Calculated properties

- L12 ScGa3 in Pm-3m: r²SCAN+SOC theoretical electronic band gap 0.0 eV [lab value: band gap 0 eV (a metal, no gap)]
- MnN (manganese mononitride) in I4/mmm, (100) biaxial strain, ε = +1%: r2SCAN V/N 9 Å^3/atom
- NbZr in Pmm2: HSE06 theoretical electronic band gap 0.0 eV
- A15 IrNb3: r2SCAN Hill-averaged Poisson ratio 0.296, longitudinal sound velocity vl (polycrystalline) 5.778 km s⁻¹, aggregate shear-wave velocity VS 3.109 km s⁻¹, Debye temperature from elastic constants 401.6 K [lab value: Debye temperature 409 K (polycrystal, calorimetric, low-temperature specific heat)]
- MoSn4C5 in P3m1: HSE06 density of states within about 0.2 eV of the Fermi energy 0.101 states/eV per atom
- Ru2NiSi2 in P3m1: r2SCAN density of states within about 0.2 eV of the Fermi energy 0.814 states/eV per atom
- Bi2S3 (bismuth sulfide) in R-3m: MGGAC (remark: doubtful: the average over energy may be far from the value at the Fermi level itself, and can even change the other way) density of states within about 0.2 eV of the Fermi energy 0.167 states/eV per atom
- As2Te in P-3m1: SCAN+rVV10 V/N 24 Å^3/atom
- CoHfNiSi3 in R3m: HSE06 theoretical electronic band gap 0.0 eV
- Pb2Cd3S4Se in R3m: PBEsol formation energy per atom -0.5 eV per atom
- CoIrOs4Si2 in P-4m2: PET-OMat-S (machine-learned potential) lowest zone-centre optic mode frequency (negative when imaginary) 77.99 cm⁻¹
- Al2AsP in Pmn2_1, -2.4% axial strain in the [010] direction: evGW0@r²SCAN theoretical minimum direct energy gap 2.380 eV